[revPBE] (001)-oriented B1 HfN surface, slab thickness = 9.1 Å: work function = 2.3 eV [experimental value: HfN (Fm-3m): work function 3.7 eV]
[LDA] Al₆GaLuO₁₂ [R3] (remark: doubtful: it includes the strain energy of another functional's geometry): heat of formation = -3.2 eV per atom
[PBE] SSe₇SiSn₃ [P1]: average electron effective mass = 0.33 m0
[r2SCAN+D3(BJ)] MoRe₃S₄Te₄ [R3m], antimony at the molybdenum position (SbMo), 1-in-4 replacement: density of states within about 0.4 eV of the Fermi energy = 0.267 states/eV per atom
[WC] CdMoO₆Te [P-42₁m], 2D sheet, 1L: EA = 5.0 eV
[MACE-MPA-0 (machine-learned potential)] cubic perovskite O₃SrTi, phosphorus at the oxygen position (PO), 1-in-24 replacement: substitutional energy = 7.6 eV
[MACE-MPA-0+D3(BJ) (machine-learned potential)] CrGeTe₃ [R-3], 2D sheet, layer count 2: cleavage energy = 0.5 J/m²
[vdW-DF-cx] CSi₅Sn₂ [Cmm2], neutral vacant silicon site (VSi) (site 2 of 3), supercell size: 32 atoms: computed gap between the highest occupied and lowest unoccupied levels = 0.000 eV
[RPBE] (010)-oriented HfSi₄Ti surface [Amm2], slab thickness = 7.2 Å: density of states within about 0.2 eV of the Fermi energy = 0.690 states/eV per atom
[PBE] HfSe₃TeTi, 2D sheet: nearest-neighbor distance averaged over all atoms = 2.637 Å, out-of-plane distance between the outermost atoms = 3.445 Å, length of lattice vector a = 3.694 Å, b-axis length = 6.434 Å, average bond length from Se to its 3 closest atoms = 2.618 Å, average bond length from Te to its 3 closest atoms = 2.877 Å
[PBEsol] FeNi₂ [Pmmm]: density of states within about 0.2 eV of the Fermi energy = 1.016 states/eV per atom, spin polarization near the Fermi level = -64.54 %, largest on-site spin moment = 2.602 μ_B
[PBE] C₃Pb₃Si₂, neutral vacant lead site (VPb) (next to 3 C) in a sheet, supercell size: 32 atoms (remark: doubtful): density of states within about 0.4 eV of the Fermi energy = 0.272 states/eV per atom
[r²SCAN] CsK₃ [Fm-3m]: density of states within about 0.4 eV of the Fermi energy = 0.830 states/eV per atom, mixing enthalpy (reference states: Cs and K, both in space group Im-3m) = 8.184 meV/atom
[MACE-MPA-0 (machine-learned potential)] (10-10)-oriented NiAs-type ScTe surface [P6₃/mmc], slab thickness = 14.0 Å: specific surface energy = 0.6 J/m²
[vdW-DF-cx] ZrAsBr [P3m1], sheet, 3 layers (remark: doubtful): EA = 5.8 eV
[rSCAN] (11-20)-oriented Al₂NP surface [R3m], slab thickness = 5.2 Å: VBM depth below vacuum = 5.5 eV
[BLYP] (11-20)-oriented α-GeTe surface, slab thickness = 12.5 Å (remark: doubtful: it includes the strain energy of another functional's geometry): specific surface energy = -0.1 J/m²
[PBEsol] N₂NbTa [P321]: length of lattice vector a = 5.189 Å, lattice parameter c = 5.782 Å, mass per unit volume = 11.15 g/cm^3, nearest-neighbor distance averaged over all atoms = 2.075 Å, average bond length from Nb to its 3 closest atoms = 2.114 Å
[SevenNet-0 (machine-learned potential)] HfO₂ [P4₂/nmc]: volume per atom = 11 A^3/atom [experimental value: HfO2 (P21/c): volume 11.53 Å³/atom (diffraction)]
[SevenNet-l3i5 (machine-learned potential)] SiGeO4 [P63mc]: heat of formation = -2.1 eV per atom
[revPBE+D3] (10-10)-oriented 6H-SZn surface, slab thickness = 4.3 Å: specific surface energy = 1.2 J/m²
[SevenNet-l3i5 (machine-learned potential)] IrCoSi4 [R-3m], (11-20) surface, 5.8 Å film: specific surface energy = 1.4 J/m²
[PBEsol] Al₃Co₃TaTi [P-4m2]: density of states within about 0.4 eV of the Fermi energy = 1.036 states/eV per atom, spin polarization near the Fermi level = -0.64 %, largest on-site spin moment = 0.125 μ_B
[LDA] L12 ScAl3 [Pm-3m], neutral N interstitial, 32-atom cell, Sc-rich: E_form = -1.2 eV